Computed values

magnesite (MgCO₃) [R3̄c, no. 167] | PBE+D3, Reuss's bound, as under hydrostatic pressure | bulk modulus B0 104 GPa; vs measured: bulk modulus 107 GPa (calcite structure, powder, 300 K, high-pressure energy-dispersive XRD)
rhombohedral AgTaO₃ [R3c, no. 161] | r²SCAN+rVV10 | calculated minimum vertical gap between the valence and conduction bands 2.36 eV
FeB-type MnB [Pnma, no. 62] | vdW-DF2 | spin moment per Mn atom 1.86 μB
CaAlSiN3 [Cc] | PBE+D3 | formation enthalpy -1.42 eV per atom
orthorhombic La₃CuO₂S₃ [Pnma, no. 62] | PBE+D3 | calculated minimum vertical gap between the valence and conduction bands 0.97 eV
hexagonal Pr₃Ga₃Ge₂O₁₀S₃ [P6̄2c, no. 190] | revPBE+D3 | formation enthalpy -2.11 eV per atom
bcc Na | GGA-PBE | C33 8.8 GPa | C44 6.2 GPa | C66 6.2 GPa; vs measured: C44 4.2 GPa (cubic, single crystal, 298 K, adiabatic)
rocksalt VO [Fm3̄m, no. 225] | LDA | cell parameter a 4.120 angstrom; vs measured: a = 4.1 Å (fcc lattice)
thiospinel CuRh₂S₄ | RPBE | magnetic moment 0.00 Bohr magnetons per atom
Cu2NiSn [Fm-3m] | OFR2 | formation enthalpy 0.06 eV per atom; vs measured: Cu2NiSn (alloy, Fm-3m): formation enthalpy -56.39 kJ/mol (298 K, tin solution drop calorimetry)
C15 ZrZn₂ [Fd3̄m, no. 227] | HSE06+D3 | spin moment per Zr atom 0.67 μB
cubic CrSi [P2₁3, no. 198] | GGA-PBE | formation enthalpy -0.28 eV per atom; vs measured: formation enthalpy -15 kcal/mol, or -0.325 eV/atom (298 K)
monoclinic WCl₄ [C2/m, no. 12] | rev-vdW-DF2 | spin moment per W atom 0.00 μB
orthorhombic OsSb₂ [Pnnm, no. 58] | r²SCAN-L | cell parameter a 5.990 angstrom | unit cell dimension b 6.757 angstrom | unit cell dimension c 3.265 angstrom; vs measured: a = 5.938, b = 6.696, c = 3.204 Å (298 K, diffraction, on the paper's own axes)
trigonal SrCd₂Sb₂ [P3̄m1, no. 164] | r²SCAN-L | cell parameter a 4.770 angstrom | unit cell dimension c 7.870 angstrom; vs measured: a = 4.709, c = 7.822 Å (diffraction)
orthorhombic Tl₃PS₄ [Pnma, no. 62], structure relaxed with r2SCAN+rVV10 | HSE | calculated minimum vertical gap between the valence and conduction bands 2.63 eV; vs measured: band gap 2.2 eV (from P K emission and absorption edges, error 0.3 eV, X-ray emission and absorption)
wolframite InTaO₄ [P2/c, no. 13] | SCAN | orientation-averaged shear modulus G 75.6 GPa | effective isotropic Young modulus Y 199 GPa | isotropic Poisson's ratio 0.318 | C11 275 GPa | C12 155 GPa | C13 152 GPa
marcasite-type FeSe2 [Pnnm] | r²SCAN+rVV10 | magnetic moment 0.00 Bohr magnetons per atom
zircon GdVO₄ | revPBE+D3 | bulk modulus B0 126 GPa; vs measured: bulk modulus 114.6 GPa (powder, ultrasonic measurements)
cubic KF [Fm3̄m, no. 225] | r²SCAN | calculated minimum vertical gap between the valence and conduction bands 6.91 eV; vs measured: band gap 10.7 eV (rocksalt)
orthorhombic GdPd [Cmcm, no. 63] | BEEF-vdW, with its ensemble's spread | formation enthalpy -0.86 eV per atom; vs measured: formation enthalpy -165 kJ/mol (298 K, high temperature calorimetry)
monoclinic Sb₅O₇I [P2₁/c, no. 14] | LAK | atomic volume 21.1 Å3/atom; vs measured: volume 19.20 Å³/atom (diffraction)
chalcopyrite ZnSiP₂ [I4̄2d, no. 122] | r²SCAN0 | cell parameter a 5.380 angstrom | unit cell dimension c 10.426 angstrom; vs measured: a = 5.4, c = 10.441 Å (chalcopyrite, 298 K)
tetragonal Sr₃Cu₂Sc₂O₅S₂ [I4/mmm, no. 139] | HSEsol | formation enthalpy -2.63 eV per atom